Computed values

We ran DFT (PBEsol) on Ca6S5Se (space group C2/m) (uniaxial strain ε = -1% along [100]) and found that its atomic volume is 22.7 Å³/atom. We ran B3PW91 on ordered Al0.5In0.5Sb (space group P-4m2) and found that its calculated band gap is 1.48 eV. When MoN2 (space group P63/mmc) (uniaxial strain ε = +1.2% along [11-20]) is calculated with DFT (PBEsol), the atomic volume is 9.4 Å³/atom. We ran HSE06+D3 on SeOF2 (space group P21/m) (at 4 GPa) and found that its atomic volume is 13.7 Å³/atom. In experiments on SeOF2 (Pca21) at ambient pressure, the volume is 16.44 Å³/atom (diffraction). When CuAsS (space group P-3m1) is calculated with DFT (r2SCAN), the cell parameter a is 3.758 Å, the c lattice constant is 9.428 Å, the mass density is 4.911 g/cm^3, the mean nearest-neighbour (NN) spacing is 2.263 Å, the minimum first-shell distance around S is 2.165 Å and the longest S bond length in the first coordination shell is 2.260 Å. Measurements on CuAsS (lautite, Pna21) find a density of 4.9 g/cm³. When NaBrF2 (space group P63/mmc) (using the NaClF2 cell parameters) is calculated with HSE12, the calculated band gap is 3.61 eV. We ran SCAN on RuN2 (space group Pnnm) (+1.5% uniaxial strain along [001]) (remark: doubtful: the average over energy may be far from the value at the Fermi level itself, and can even change the other way) and found that its mean density of states in a window of roughly ±0.2 eV centred on E_F is 0.358 states/eV per atom. When Ge3In2S6 (space group R3m) is calculated with rVV10, the C33 is 39.25 GPa, the C44 is 14.75 GPa and the Poisson's ratio from the Hill-averaged bulk and shear moduli is 0.297. When ordered TaSi1.5Ge0.5C2 (space group I-4m2) (-4.5% (110) biaxial strain, out-of-plane dimension fixed) is calculated with DFT (PBEsol), the mean density of states in a window of roughly ±0.2 eV centred on E_F is 0.517 states/eV per atom, the elastic strain energy is 70.11 meV/atom and the average in-plane stress (tensile positive) is -20.26 GPa. When Sc2S2Se (space group Immm) (+2% axial strain along [001] at fixed cross-section) is calculated with DFT (r2SCAN), the mean nearest-neighbour (NN) spacing is 2.602 Å, the minimum first-shell distance around Sc is 2.573 Å and the longest Sc bond length in the first coordination shell is 2.719 Å. We ran DFT (r2SCAN) on MgHgZnSe3 (space group P3m1) (under biaxial strain of -1% in the (11-20) plane) (remark: without LO-TO splitting) and found that its ω_max(Γ) is 299 cm⁻¹. We ran EV93 on Cs3TaO2S2 (space group Imm2) and found that its electron effective mass m* is 0.63 mₑ. When Nb5Mo (space group Cmmm) is calculated with hybrid DFT (HSE06), the mean density of states in a window of roughly ±0.2 eV centred on E_F is 0.853 states/eV per atom. When Ca2Al2Se5 (space group P-3m1) (under biaxial strain of +0.5% in the (0001) plane) is calculated with r2SCAN+D3(BJ), the atomic volume is 25.8 Å³/atom. We ran PET-MAD-S 1.6 (machine-learned potential) on Na2PbGeTe4 (space group I-42m) and found that its Debye temperature from elastic constants is 95.62 K. When In4AlN5 (space group Imm2) (-1.2% uniaxial strain along [010]) is calculated with B1WC, the calculated band gap is 1.00 eV.